Computed values

Within r²SCAN, Fe3N (space group I41/amd) is found to have a V/N of 11 Å³/atom. When Fe3N (P6322) is measured, the volume is 10.58 Å³/atom (diffraction).

La3Y9Sc7Ga9Al3SbO48 (space group R3) was studied in r²SCAN, where its density ρ equals 5.21 g/cm³ and its E_coh per atom equals 6.41 eV/atom.

Within r²SCAN, the (10-1) surface of NiNbVO6 (space group C2/m) is found to have a surface energy of 0.8 J/m^2.

aluminium (Al) (space group No. 194) was studied in r2SCAN, from the optical spectrum, where its intraband plasma energy ħω_p equals 10.56 eV. Experiment gives Al (Fm-3m) a plasma energy of 14.76 eV (Drude parameter).

Within HSE06, Rh₃LaO₆ (space group No. 12) is found to have a calculated minimum direct band gap of 3.46 eV.

Be₂MgCl₆ (space group No. 60) (temperature: 300) was studied in r²SCAN, where its lattice thermal conductivity along the c axis at room temperature (BTE, r2SCAN) equals 1.17 W/(m·K).

Within r²SCAN, Ir₃HfB₄ (space group No. 176) is found to have a shear elastic modulus of 112 GPa and a modulus of elasticity of 295 GPa.

Cd₃Se₄ (space group No. 113) was studied in r2SCAN+D4, where its formation energy equals -0.6 eV/atom.